{"compound": "B4Sb3As", "space_group": "P-43m, No. 215", "method": "DFT-LDA", "enthalpy of formation [eV per atom]": 0.31}
{"compound": "tin magnesium oxide SnMgO2", "space_group": "P4/nmm, No. 129", "system": "(100) surface, 6.2-Å-thick slab", "method": "GGA-PBE", "mean nearest-neighbour distance [Å]": 2.022, "slab thickness between the outermost nuclei [Å]": 5.580, "shortest nearest-neighbor distance [Å]": 1.882}
{"compound": "gallium aluminum arsenide Ga4AlAs5", "space_group": "Cm, No. 8", "system": "neutral As vacancy defect (site 3 of 5), supercell size: 30 atoms, reference: pure elements", "method": "SevenNet-l3i5 (machine-learned potential)", "E_f [eV]": 3.16}
{"compound": "titanium chromium oxide TiCrO4", "space_group": "Cmmm, No. 65", "system": "(010) surface, 13.0-Å-thick slab", "method": "revPBE+U", "net magnetic moment μ [μB per atom]": 0.33}
{"compound": "Ga3In3S3TeSe2", "system": "2D form", "method": "LAK", "remark": "doubtful: it includes the strain energy of another functional's geometry", "alloy formation energy referenced to the corresponding InGaSSe and InGaSTe sheets [meV/atom]": -2.832}
{"compound": "rock salt NiH", "system": "(001) surface, 9.2-Å-thick slab", "method": "GGA-PBE", "remark": "doubtful", "D(E) averaged from about 0.2 eV below to about 0.2 eV above EF [states/eV per atom]": 0.541}
{"compound": "strontianite (SrCO3)", "system": "(001) surface, 12.7-Å-thick slab", "method": "PBE+D3", "surface formation energy [J m-2]": 0.76}
{"compound": "Pd2In3", "space_group": "P-3m1", "method": "SevenNet-l3i5 (machine-learned potential)", "enthalpy of formation [eV per atom]": -0.48, "experimental value": "formation enthalpy = -285 kJ/mol (at 300 K, by direct drop calorimetry)"}